Computed values

DFT-PBEsol run on InAl5SbAs5 in Pmm2 finished: volume = 24.7 Å³ per atom
DFT-HSE06 run on ClNdS in P4/nmm finished: largest spin moment on one atom = 2.849 μB
DFT-r2SCAN run on Ge₆MoTi₂ in C222, -0.5% biaxial strain in the (001) plane finished: volume = 15.3 Å³ per atom
DFT-r2SCAN run on Mg₂N₄SiSn in I-42m, +1% uniaxial strain along [001] finished: volume = 12.1 Å³ per atom
rev-vdW-DF2 run on silver(I) tricyanomethanide in Ima2, at 4 GPa (remark: doubtful) finished: hole mass (harmonic mean over directions) = 2.653 m_e
DFT-PBEsol run on FeIr₃Ni₂ in Cmmm, on the lattice of FeCo3Ni2 finished: net moment = 0.30 μB per atom
PET-OMat-S (machine-learned potential) run on Ti2Mn2Co2AlGe in P-4m2 finished: bulk modulus = 188 GPa
DFT-PBEsol run on B2 MnPd in Pm-3m (remark: not the ground state) finished: volume = 14.5 Å³ per atom [measured: volume = 15.63 Å³/atom (diffraction)]
DFT (LDA) run on CoIrLa in Imma finished: density of states within about 0.2 eV of the Fermi level = 1.039 states/eV per atom
DFT-r2SCAN run on Co₂Hf₃Li₃ in P-62m finished: density = 8.384 g/cm³, mean distance to the nearest neighbour = 2.584 Å, lattice constant a = 7.041 Å, lattice constant c = 3.110 Å, mean distance from the Li site to its 12 nearest neighbours = 2.949 Å
DFT-r2SCAN run on UWB4 in Cmmm finished: density of states within about 0.4 eV of the Fermi level = 0.485 states/eV per atom, spin polarisation near the Fermi level = 28.16 %, largest spin moment on one atom = 1.564 μB
SevenNet-0 (machine-learned potential) run on AsC₄Cr₆P₃Ti₂ in Cm (remark: without LO-TO splitting) finished: top optical phonon = 642 cm⁻¹
PBEsol+D3 run on RbAlSe2O8 in P-3m1, at 4 GPa (remark: doubtful) finished: hole mass (harmonic mean over directions) = 2.485 m_e
DFT-PBEsol run on InGa2Al3N6 in P3m1, -1.5% biaxial strain in the (0001) plane finished: volume = 11.3 Å³ per atom
DFT-r2SCAN run on C₆Ti₅V in C2/m finished: density of states within about 0.4 eV of the Fermi level = 0.238 states/eV per atom
DFT-r2SCAN run on IrCo8 in I4/mmm finished: density of states within about 0.2 eV of the Fermi level = 0.784 states/eV per atom, spin polarisation near the Fermi level = -65.78 %, largest spin moment on one atom = 1.913 μB